ZnCN₂ in R3̄m by rVV10 -> E_form -0.1 eV atom⁻¹
La₂VWN₄ in Pmmm, 3:3 superlattice by HSE06 hybrid DFT -> E_form -1.1 eV atom⁻¹
NiAs-type SnCu by PBEsol+SOC (remark: doubtful: it includes the strain energy of another functional's geometry) -> E_form -0.1 eV atom⁻¹
Pd₄AgAuSn₂ in P4/mmm, 1:1 superlattice by PET-MAD-S 1.6 (machine-learned potential) -> E_form -0.4 eV atom⁻¹
PbGe3C in Imm2 by SevenNet-l3i5 (machine-learned potential) -> E_form 0.4 eV atom⁻¹
matlockite-type BaFI in P4/nmm by r2SCAN meta-GGA -> E_form -3.3 eV atom⁻¹
Ti₆TeS in Amm2, 1:1 superlattice by r2SCAN+SOC -> E_form -0.6 eV atom⁻¹
U₂SbAsSe₂ in P2₁/m, 2:2 superlattice by DFT-LDA (remark: doubtful: it includes the strain energy of another functional's geometry) -> E_form -0.8 eV atom⁻¹
Cd₂HgSe₂Te in Imm2 by DFT (PBEsol) -> E_form -0.4 eV atom⁻¹
CaMgPN3 in Cm, 1 + 1 superlattice by r2SCAN+rVV10 (remark: doubtful: it includes the strain energy of another functional's geometry) -> E_form -1.2 eV atom⁻¹
CsCu₂Cl₂I in P2₁/m by DFT (PBEsol) -> E_form -1.0 eV atom⁻¹
Ti₂Ni in I4/mmm by LAK (remark: doubtful: it includes the strain energy of another functional's geometry) -> E_form -0.2 eV atom⁻¹; vs expt.: Ti2Ni (Fd-3m): formation enthalpy = -20 kcal/mol, or -0.289 eV/atom (298 K)
Co₂GaGe in Fm3̄m by WC -> E_form -0.2 eV atom⁻¹
ZrTaNbN in P4mm, 1:1 superlattice by DFT-LDA (remark: doubtful: it includes the strain energy of another functional's geometry) -> E_form -1.0 eV atom⁻¹
CaAg2 in P6/mmm by r2SCAN meta-GGA -> E_form -0.3 eV atom⁻¹; vs expt.: CaAg2 (KHg2 type, Imma): formation enthalpy = -72.31 kJ/mol (solution calorimetry)
K₂FeRuO₆ in Fm3̄m, 1:1 superlattice by LAK (remark: doubtful: it includes the strain energy of another functional's geometry) -> E_form -1.5 eV atom⁻¹
DyCo₂BC in I4mm by SevenNet-l3i5 (machine-learned potential) -> E_form -0.4 eV atom⁻¹
LaScAl₄ in F4̄3m, 1:1 superlattice by DFT (PBEsol) -> E_form -0.4 eV atom⁻¹
W₂IrCo in P4/mmm by r2SCAN meta-GGA -> E_form 0.0 eV atom⁻¹
TaRh in Pmma by DFT-LDA (remark: doubtful: it includes the strain energy of another functional's geometry) -> E_form -0.4 eV atom⁻¹
HfZrTiN in Cm, 1 + 1 superlattice by BEEF-vdW -> E_form -0.9 eV atom⁻¹
Li2TaNbFe2Sn2 in P-4m2, 1 + 1 superlattice by r2SCAN meta-GGA -> E_form -0.1 eV atom⁻¹
Po2Bi2S, sheet by r2SCAN+D4 -> E_form -0.2 eV atom⁻¹
Cr₂P in Fm3̄m by PET-OMat-S (machine-learned potential) -> E_form -0.1 eV atom⁻¹